DFT results

r²SCAN gives the (010) surface of BaAg2SnS4 in I222 (7.1 Å film) a mean nearest-neighbour (NN) spacing of 2.504 angstrom, a slab thickness between the outermost nuclei of 6.526 angstrom and a shortest nearest-neighbor distance of 2.396 angstrom.
PBE+D3(BJ) predicts that a two-dimensional crystal of orthorhombic ZrMoS₄ in #59 (layer count 2) has a cleaving energy of 0.53 J m-2.
GGA-PBE gives the (010) surface of Ga2Al3P3As2 in Cm (7.8 Å film) a conduction band minimum below the vacuum level of 4.24 eV.
PBE+D3(BJ) gives monoclinic FeCoO₄ in #10 an a of 4.795 angstrom, a b-axis length of 2.819 angstrom, a c lattice constant of 4.872 angstrom, a density of 4.777 g/cc, a mean nearest-neighbour (NN) spacing of 1.882 angstrom and a β (conventional cell) of 109.3 degrees.
r²SCAN predicts that a sheet of PtCdSb3 in I4mm (2 layers) has a density of electronic states g(E) within roughly 0.2 eV on either side of the Fermi level of 0.455 states/eV per atom.
SCAN gives B replacing Ge (next to 1 Ge and 3 Si) in hexagonal ordered Ge₀.₇₅Si₀.₂₅ in #186 (-1.6% biaxial strain in the (0001) plane, 1/24 doping) a calculated widest band gap in the vicinity of the Fermi level of 0.305 eV and a calculated highest occupied to lowest unoccupied eigenvalue gap of 0.000 eV.
LDA gives the (11-20) surface of Ga2In3As5 in R3m (6.3 Å film) a conduction band minimum below the vacuum level of 4.67 eV.
r²SCAN predicts that the (001) surface of orthorhombic Ta₂TiC₃ in #71 (18.7 Å slab) has a surface energy per unit area of 3.84 J m-2.
GGA-PBEsol gives the (001) surface of rock-salt lead(II) selenide in #225 (18.6 Å slab) (remark: doubtful: it includes the strain energy of another functional's geometry) a surface energy per unit area of 0.24 J m-2.
PBE+D3(BJ) predicts that a sheet of As in Cmce (3 layers) has a density of electronic states g(E) within roughly 0.2 eV on either side of the Fermi level of 0.074 states/eV per atom.
GGA-PBE predicts that L12 lanthanum tristannide in #221 has an a of 4.815 angstrom, a density of 7.366 g/cc, a mean nearest-neighbour (NN) spacing of 3.404 angstrom and a shortest nearest-neighbor distance of 3.404 angstrom. As measured, it has a = 4.768 Å (powder, 293 K, X-ray diffraction).
CHGNet 0.3.0 (machine-learned potential) gives the (0001) surface of hexagonal Co₃Ir in #194 (4.1 Å slab) a surface energy per unit area of 1.52 J m-2.
GGA-PBEsol predicts that cubic ordered Cs₀.₂₅K₀.₇₅F in #221 has an energy relative to the composition-weighted average of CsF and KF in their Fm-3m forms of 45.89 meV per atom.
PET-OMat-S (machine-learned potential) gives the (11-20) surface of rhombohedral ordered Ga₀.₆Al₀.₄As₀.₆Sb₀.₄ in #160 (8.3 Å slab) a surface energy per unit area of 0.49 J m-2.
GGA-PBEsol predicts that monoclinic ordered ZnS₀.₆Te₀.₄ in #5 has an orientationally averaged effective hole mass (harmonic average) of 0.301 m_e.
SevenNet-0 (machine-learned potential) gives TiZrCN in P4/mmm a formation energy from the elements of -1.26 eV per atom.
HSE gives a two-dimensional crystal of trigonal ordered In₀.₅Ga₀.₅Se₀.₅Te₀.₅ in #156 (layer count 3) (remark: doubtful) an ionisation energy of 5.38 eV.
r²SCAN gives Al replacing Ge (next to 3 Ge and 1 Si) in trigonal SnGeSi in #156 (1-in-12 replacement) (remark: doubtful) a total spin moment per cell of 0.008 Bohr magnetons and a maximum local spin moment of 0.000 Bohr magnetons.
PBEsol+D3 predicts that a two-dimensional crystal of ε-gallium(II) telluride (1 monolayer) has an ionisation energy of 5.30 eV. In experiments on GaTe (C2/m), the ionisation energy is 4.95 eV.
GGA-PBEsol gives trigonal potassium fluorogermanate a volume per atom of 14.2 Å³ per atom. When K2GeF6 (P-3m1) is measured, the volume is 14.13 Å³/atom (diffraction).
GGA-PBE gives rhombohedral K₂BiSbO₆ in #146 a volume per atom of 17.0 Å³ per atom.
r²SCAN predicts that the (11-20) surface of rhombohedral ordered Mg₀.₅Hg₀.₅Se in #160 (10.7 Å slab) has an ionisation energy of 5.93 eV.
LDA predicts that Br replacing S (site 2 of 3) in trigonal ZrTi₂S₆ in #164 (16.7% Br doping) (remark: doubtful) has a total spin moment per cell of 0.000 Bohr magnetons and a maximum local spin moment of 0.000 Bohr magnetons.
PET-OMAD-S (machine-learned potential) predicts that the (010) surface of orthorhombic Nb₆AsP₅ in #44 (5.0 Å slab) has a surface energy per unit area of 2.96 J m-2.